{"compound": "Cr3MoO12", "space_group": "R-3", "method": "DFT (PBE)", "density [g/cm³]": 3.680, "mean distance to the nearest neighbour [Å]": 1.761, "lattice constant a [Å]": 10.43, "lattice constant c [Å]": 6.385, "mean distance from the Cr site to its 6 nearest neighbours [Å]": 1.828}
{"compound": "cubic NiV₂", "space_group": "#225", "method": "DFT (PBE)", "density [g/cm³]": 6.118, "mean distance to the nearest neighbour [Å]": 2.419, "lattice constant a [Å]": 5.586, "mean distance from the V site to its 4 nearest neighbours [Å]": 2.419}
{"compound": "o-HfO₂", "space_group": "#29", "method": "r2SCAN meta-GGA", "density [g/cm³]": 10.61, "mean distance to the nearest neighbour [Å]": 2.053, "lattice constant a [Å]": 5.222, "lattice constant b [Å]": 5.009, "lattice constant c [Å]": 5.037, "shortest distance from Hf to another atom [Å]": 2.025, "experiment": "HfO2 (tetragonal, P42/nmc): density = 10.01 g/cm³ (high-temperature phase)"}
{"compound": "Cu2TlSe2", "space_group": "I4/mmm", "method": "r2SCAN meta-GGA", "density [g/cm³]": 7.635, "mean distance to the nearest neighbour [Å]": 2.645, "lattice constant a [Å]": 3.858, "lattice constant c [Å]": 14.30, "mean distance from the Cu site to its 8 nearest neighbours [Å]": 2.590, "experiment": "a = 3.857, c = 14.038 Å"}
{"compound": "Ga4N3As", "space_group": "P3m1", "method": "r2SCAN meta-GGA", "density [g/cm³]": 5.934, "mean distance to the nearest neighbour [Å]": 2.010, "lattice constant a [Å]": 3.366, "lattice constant c [Å]": 11.29, "mean distance from the As site to its 4 nearest neighbours [Å]": 2.343}
{"compound": "monoclinic VNbO₄", "space_group": "#14", "method": "DFT (PBE)", "density [g/cm³]": 5.630, "mean distance to the nearest neighbour [Å]": 2.018, "lattice constant a [Å]": 4.962, "lattice constant b [Å]": 4.966, "lattice constant c [Å]": 4.977, "β of the conventional cell [°]": 91.16}
{"compound": "cubic Co₂SiO₄", "space_group": "#227", "system": "under uniaxial strain of -1% in the [001] direction", "method": "DFT (PBE)", "density [g/cm³]": 5.156, "mean distance to the nearest neighbour [Å]": 1.781, "shortest distance from Co to its first shell of neighbours [Å]": 2.082, "longest distance from Co to its first shell of neighbours [Å]": 2.106, "mean transverse strain [%]": 0.331, "experiment": "unstrained Co2SiO4 (spinel, Fd-3m): density = 5.17 g/cm³"}
{"compound": "orthorhombic CoPdSi₂", "space_group": "#26", "method": "DFT-LDA", "density [g/cm³]": 7.260, "mean distance to the nearest neighbour [Å]": 2.287, "lattice constant a [Å]": 3.211, "lattice constant b [Å]": 5.951, "lattice constant c [Å]": 5.303, "mean distance from the Co site to its 10 nearest neighbours [Å]": 2.480}
{"compound": "rock-salt ZrN", "system": "(001) biaxial strain, ε = +0.8%", "method": "DFT (PBEsol)", "density [g/cm³]": 7.314, "mean distance to the nearest neighbour [Å]": 2.270, "shortest distance from Zr to its first shell of neighbours [Å]": 2.270, "longest distance from Zr to its first shell of neighbours [Å]": 2.294, "strain normal to the (001) plane [%]": -0.288, "experiment": "unstrained ZrN (Fm-3m): density = 7.1 g/cm³ (listed as bulk density)"}
{"compound": "trigonal ordered Sn₁.₅Ge₀.₅C", "space_group": "#156", "method": "DFT (PBEsol)", "density [g/cm³]": 6.428, "mean distance to the nearest neighbour [Å]": 2.262, "lattice constant a [Å]": 3.733, "lattice constant c [Å]": 9.691, "mean distance from the Sn site to its first shell of neighbours [Å]": 2.239}
{"compound": "Nb3Sb", "space_group": "Pm-3n", "system": "+1% uniaxial strain along [110]", "method": "DFT (PBE)", "density [g/cm³]": 8.976, "mean distance to the nearest neighbour [Å]": 2.721, "shortest distance from Sb to its first shell of neighbours [Å]": 2.952, "longest distance from Sb to its first shell of neighbours [Å]": 2.974, "mean transverse strain [%]": -0.302, "experiment": "unstrained Nb3Sb (β-W, Pm-3n): density = 8.83 g/cm³"}
{"compound": "YNbO4", "space_group": "P21/c", "method": "DFT (PBE)", "density [g/cm³]": 5.129, "mean distance to the nearest neighbour [Å]": 2.016, "lattice constant a [Å]": 5.865, "lattice constant b [Å]": 4.991, "lattice constant c [Å]": 5.816, "β of the conventional cell [°]": 110.8, "experiment": "YNbO4 (C2/c): density = 5.52 g/cm³"}
{"compound": "rhombohedral HgPbSeTe", "space_group": "#160", "method": "DFT (PBE)", "density [g/cm³]": 6.501, "mean distance to the nearest neighbour [Å]": 2.842, "lattice constant a [Å]": 4.737, "lattice constant c [Å]": 24.23, "mean distance from the Pb site to its 4 nearest neighbours [Å]": 3.036}
{"compound": "tetragonal RuMo₂Pd", "space_group": "#123", "method": "DFT (PBEsol)", "density [g/cm³]": 11.06, "mean distance to the nearest neighbour [Å]": 2.589, "lattice constant a [Å]": 3.299, "lattice constant c [Å]": 5.509, "mean distance from the Mo site to its 14 nearest neighbours [Å]": 2.886}
{"compound": "orthorhombic ordered Sn₀.₅Ge₀.₅Se", "space_group": "#36", "method": "rev-vdW-DF2", "density [g/cm³]": 5.615, "mean distance to the nearest neighbour [Å]": 2.693, "lattice constant a [Å]": 5.866, "lattice constant b [Å]": 5.906, "lattice constant c [Å]": 11.93, "mean distance from the Se site to its first shell of neighbours [Å]": 2.716}
{"compound": "P-AuBr", "method": "PBE+D3(BJ)", "density [g/cm³]": 8.341, "lattice constant a [Å]": 4.209, "experiment": "a = 4.296, c = 12.146 Å (diffraction); AuBr (tetragonal): density = 8.2 g/cm³ (298 K)"}